Fe3Co2Al3 (R3m) by BEEF-vdW → total magnetic moment per atom 0.44 Bohr magnetons per atom
CrCd3Te4 (P-43m), on the lattice of CrCu3Te4 by GGA-PBEsol → total magnetic moment per atom 0.50 Bohr magnetons per atom
UCoGa (P-62m) by LDA → total magnetic moment per atom 0.25 Bohr magnetons per atom; vs experiment: saturation moment per atom = 0.1867 μB (1.8 K, spontaneous magnetisation along c)
Cr4AgHgSe8 (F-43m) by PBEsol+SOC → total magnetic moment per atom 0.79 Bohr magnetons per atom
TiTaCo3Ag (R3m) by HSE → total magnetic moment per atom 1.15 Bohr magnetons per atom
Mn2Ga5 (P4/mbm), at a pressure of 6 GPa by LDA → total magnetic moment per atom 0.51 Bohr magnetons per atom; vs experiment: Mn2Ga5 (P4/mbm) at ambient pressure: saturation moment per atom = 0.3871 μB (magnetisation measurement)
SmPd3B (Pm-3m) by WC → total magnetic moment per atom 1.12 Bohr magnetons per atom
HfFe2 (Fd-3m), parallel spins by r²SCAN → total magnetic moment per atom 1.24 Bohr magnetons per atom; vs experiment: HfFe2 (Fd-3m): saturation moment per atom = 1.12 μB (4.2 K, saturation magnetization)
Pr2ZrO2 (I4/mmm) by r²SCAN (remark: doubtful: it relaxed to a cell whose proportions differ from the given one's by over 8%) → total magnetic moment per atom 1.58 Bohr magnetons per atom
CrSnO2 (P6_3/mmc), ↑↑↓↓ by HSE → total magnetic moment per atom 0.00 Bohr magnetons per atom
RuCuC5N6O (I4mm) by r²SCAN → total magnetic moment per atom 0.07 Bohr magnetons per atom
Cr4Ge2CN (P-3m1), ferromagnetic order by r²SCAN → total magnetic moment per atom 1.19 Bohr magnetons per atom
PtNi (R-3m), ferromagnetic order by LDA (VWN) → total magnetic moment per atom 0.46 Bohr magnetons per atom; vs experiment: Ni0.5Pt0.5 (alloy, Fm-3m): saturation moment per atom = 0.22 μB (average moment per atom)
GdOH (R-3m), using the AcOH cell parameters by GAM → total magnetic moment per atom 2.33 Bohr magnetons per atom
Co (Fm-3m) by WC → total magnetic moment per atom 1.58 Bohr magnetons per atom; vs experiment: saturation moment per atom = 1.75 μB (fcc)
AgNiI4 (C2), shear strain of +1.5% between the [010] and [100] directions by HSE → total magnetic moment per atom 0.00 Bohr magnetons per atom
Mn6ZnSnN2 (P4/mmm) by r²SCAN → total magnetic moment per atom 2.06 Bohr magnetons per atom
UPd2Ge2 (I4/mmm) by GGA-PBEsol → total magnetic moment per atom 0.00 Bohr magnetons per atom
CeAu2Sn2 (I4/mmm) by r²SCAN (remark: doubtful) → total magnetic moment per atom 0.24 Bohr magnetons per atom
MnFe3Co (I4mm) by r²SCAN (remark: doubtful: the run may have ended in a false, metastable or unconverged electronic or spin state) → total magnetic moment per atom 2.11 Bohr magnetons per atom
TiVO4 (P-42_1m) by HSE → total magnetic moment per atom 0.17 Bohr magnetons per atom
Sr2NiTaO6 (Fm-3m) by r²SCAN → total magnetic moment per atom 0.10 Bohr magnetons per atom
FeNiCu2 (P4mm) by optPBE-vdW → total magnetic moment per atom 0.75 Bohr magnetons per atom
HfZrMoSe6 (P312) by HSE → total magnetic moment per atom 0.25 Bohr magnetons per atom
Pt2RhCo4Ni (P4/mmm) by r²SCAN → total magnetic moment per atom 1.32 Bohr magnetons per atom
FeOBr (P2/c) by LDA+U → total magnetic moment per atom 0.00 Bohr magnetons per atom
CrTi2SiC4 (P3m1) by HSE → total magnetic moment per atom 0.25 Bohr magnetons per atom
MnCo2Ge (Fm-3m), +1% biaxial strain in the (111) plane by HISS → total magnetic moment per atom 2.01 Bohr magnetons per atom; vs experiment: unstrained MnCo2Ge (L21 Heusler, Fm-3m): saturation moment per atom = 1.246 μB (5 K, SQUID magnetometry)
CrPt5 (P4/mmm) by PBEsol+SOC (remark: doubtful: the run may have ended in a false, metastable or unconverged electronic or spin state) → total magnetic moment per atom 0.07 Bohr magnetons per atom
PuGa2 (P6/mmm), +2.25% biaxial strain in the (11-20) plane, other dimensions held by mTASK → total magnetic moment per atom 2.04 Bohr magnetons per atom
Mn6Al5Ge (Cmmm) by SOGGA → total magnetic moment per atom 0.83 Bohr magnetons per atom
Rb2CoF4 (I4/mmm), AFM, alternating (101) planes by GGA-PBEsol → total magnetic moment per atom 0.00 Bohr magnetons per atom